Simulation summary

PET-MAD-S 1.6 (machine-learned potential) run on Cd5Se4Te [R-3m] finished: average volume per atom = 23.9 A^3/atom
rVV10 run on Ge2Bi2S5 [R3m] finished: average volume per atom = 25.1 A^3/atom
vdW-DF2 run on NaLuS₂ [R3̄m] finished: average volume per atom = 23.1 A^3/atom; vs measured: volume 21.69 Å³/atom (300 K, diffraction)
r2SCAN+SOC run on SrPt2ZnGa [I-4m2] finished: average volume per atom = 19.8 A^3/atom
PET-MAD-S 1.6 (machine-learned potential) run on Cu₂HgSiSe₂Te₂ [Fmm2] finished: average volume per atom = 25.3 A^3/atom
HISS run on YNi₄Ga [Cmmm] finished: average volume per atom = 13.7 A^3/atom
MACE-MPA-0 (machine-learned potential) run on ZrNbGe₂Sb₂ [P4mm] finished: average volume per atom = 20.1 A^3/atom
r2SCAN+rVV10 run on InGaAs₂ [Cm], +0.75% biaxial strain parallel to (001) finished: average volume per atom = 25.5 A^3/atom
PET-MAD-S 1.6+D3(BJ) (machine-learned potential) run on K3HCl2 [P-3m1] finished: average volume per atom = 27.8 A^3/atom
HSE run on SrPt5 [P6/mmm] finished: average volume per atom = 18.6 A^3/atom; vs measured: volume 18.35 Å³/atom (diffraction)
BEEF-vdW run on SAt [P-1] (remark: doubtful: it relaxed to a cell whose proportions differ from the given one's by over 8%) finished: average volume per atom = 44.3 A^3/atom
PET-MAD-S 1.6 (machine-learned potential) run on La2Pt2Mg [C2/m] finished: average volume per atom = 23.9 A^3/atom